We ran PET-OMat-S (machine-learned potential) on NaH (Fm-3m) (+2% biaxial strain in the (001) plane, other dimensions held) and found that its softest optical mode frequency at q = 0 (negative if unstable) is 423.0 cm-1.
We ran SevenNet-l3i5 (machine-learned potential) on cadmium germanium arsenide (CdGeAs2) (Pmn2_1) and found that its relative energy vs. I-42d ordering is 49.03 meV per atom.
We ran rSCAN on c-boron phosphide and found that its V/N is 11.6 Å3/atom. Experimentally, BP (F-43m) has a volume of 11.68 Å³/atom (diffraction).
When ordered Na0.5Li0.5Ta0.5Nb0.5O3 (R3) (+1.5% biaxial strain in the (0001) plane, other dimensions held) is calculated with vdW-DF-cx, the effective mass of electrons is 1.02 m_e.
We ran DFT-r2SCAN on TiFeSbO6 (P4_2nm) and found that its largest atomic spin magnetic moment is 4.160 μ_B.
When ZrHfCN (P3m1) is calculated with DFT (LDA), the V/N is 12.2 Å3/atom.
We ran MEAM (force field) on NiCo3Fe4 (Cmmm) (-1.5% biaxial strain in the (001) plane, other dimensions held) and found that its E(ε) − E(0) is 8.620 meV per atom and its mean biaxial stress (tension positive) is -8.265 GPa.
We ran DFT-PBE on MgZn4O5 (R3m) and found that its length of lattice vector a is 3.272 Å, its length of lattice vector c is 39.96 Å, its crystallographic density D_x is 4.918 g/cc and its average nearest-neighbor distance is 1.999 Å.
We ran CHGNet 0.3.0 (machine-learned potential) on niobium arsenide (NbAs) (I4_1md) (+1.2% biaxial strain in the (001) plane) and found that its softest optical mode frequency at q = 0 (negative if unstable) is 74.18 cm-1.
We ran DFT-PBEsol on ordered In0.75Al0.25As (R3m) and found that its crystallographic density D_x is 5.190 g/cc, its average nearest-neighbor distance is 2.565 Å, its length of lattice vector a is 4.234 Å, its length of lattice vector c is 41.50 Å and its average nearest-neighbor distance at the 4-coordinate As site is 2.594 Å.
When ordered GaP0.75Sb0.25 (R3m) (on the lattice of In4P3Sb) is calculated with PET-OMAD-S (machine-learned potential), the softest optical mode frequency at q = 0 (negative if unstable) is 43.04 cm-1.
We ran DFT-PBEsol on TiTaHfSi6 (P2) and found that its density of states within about 0.2 eV of the Fermi energy is 0.282 states/eV per atom.
We ran DFT-PBE on Sc3Ni2GeSi2 (Cmcm) and found that its total magnetic moment per atom is 0.00 μ_B/atom.
When Pb3HfTi2O9 (P4/mmm) is calculated with HSEsol, the calculated min. direct gap is 2.896 eV.
We ran DFT-r2SCAN on Al3PAs2 (Imm2) (-1% uniaxial strain along [010]) and found that its harmonic average of the effective mass of holes over crystal directions is 0.302 m_e.
When KLaRu2O6 (Amm2) (+3.6% biaxial strain in the (001) plane) is calculated with DFT-PBEsol, the V/N is 12.4 Å3/atom.
We ran HSE06@PBE on ordered NaSbTe0.5Se1.5 (Pm) (-2% biaxial strain in the (001) plane) and found that its calculated min. direct gap is 1.589 eV.
When ordered Mg0.5Zn0.5O (C2/m) (+1% uniaxial strain along [001]) is calculated with MACE-MPA-0 (machine-learned potential), the E(ε) − E(0) is 0.692 meV per atom and the uniaxial stress σ (positive in tension) is 2.222 GPa.
When NiCoFe (I4mm) is calculated with MACE-MPA-0 (machine-learned potential), the formation energy is -0.01 eV per atom.
We ran PBE+D3(BJ) on GeS2 (P42/nmc) and found that its V/N is 21.9 Å3/atom. When GeS2 (I-42d) is measured, the volume is 22.88 Å³/atom (diffraction).
When vanadium pentoxide (V2O5) (I4/mmm) (at 10 GPa) is calculated with DFT-r2SCAN, the dilatation ΔV/V is -6.398 %.
When PbGe9 (Imm2) (-4.5% uniaxial strain along [100]) is calculated with DFT-PBEsol, the V/N is 24.9 Å3/atom.
When ordered Sn0.5Ge0.5S (Pmn2_1) is calculated with vdW-DF, the harmonic average of the effective mass of holes over crystal directions is 0.449 m_e, the Hill-averaged shear modulus G_H is 13.21 GPa, the E_VRH is 32.57 GPa and the VRH Poisson's ratio is 0.233.
When WSTe (R3m) is calculated with optB88-vdW, the softest optical mode frequency at q = 0 (negative if unstable) is 147.8 cm-1.